Q: What does r2SCAN give for Gd2Fe9Al8 [R-3m]?
A: The calculated E_gap is 0.00 eV.

Task: estimate the r2SCAN result for NaSrAs [P-62m].
Answer: cell volume per atom 27.1 Å³ per atom
Measurements on it find a volume of 27.04 Å³/atom (diffraction).